{"compound": "Nb6WAl", "space_group": "Cmmm, orthorhombic", "method": "HSE06", "incompressibility [GPa]": 189}
{"compound": "Ca2As3PN8", "space_group": "P1, triclinic", "method": "PBEsol", "incompressibility [GPa]": 72}
{"compound": "YScPt", "space_group": "P4/nmm, tetragonal", "method": "PET-OMat-S (machine-learned potential)", "remark": "doubtful: the cell is unstable against strain in DFT", "incompressibility [GPa]": 81}
{"compound": "hafnium germanate", "space_group": "I41/amd, tetragonal", "experiment": "HfGeO4 (I41/a): bulk modulus 242 GPa (high-pressure angle-dispersive powder X-ray diffraction)", "method": "PBEsol", "incompressibility [GPa]": 217}
{"compound": "PtTiCu2", "space_group": "Cmmm, orthorhombic", "method": "EAM (force field)", "remark": "doubtful: it relaxed to a cell whose proportions differ from the given one's by over 8%", "incompressibility [GPa]": 151}
{"compound": "Hf2SnPtS8", "space_group": "P3m1, trigonal", "method": "rVV10", "incompressibility [GPa]": 42}
{"compound": "LaMo2Sn2C", "space_group": "P4/mmm", "method": "PET-OMAD-S (machine-learned potential)", "incompressibility [GPa]": 131}
{"compound": "Ca2ScBiO6", "space_group": "R-3, rhombohedral", "method": "r2SCAN", "incompressibility [GPa]": 130}
{"compound": "Cd5STe4", "space_group": "I-4m2", "method": "PBEsol", "incompressibility [GPa]": 45}
{"compound": "CsNa2Sb", "space_group": "R-3m, rhombohedral", "method": "PBEsol", "incompressibility [GPa]": 11}
{"compound": "HfTiMoZn", "space_group": "F-43m, cubic", "method": "HSE06", "incompressibility [GPa]": 150}
{"compound": "Nb2CrRu", "space_group": "Fm-3m, cubic", "method": "PET-OMAD-S (machine-learned potential)", "incompressibility [GPa]": 218}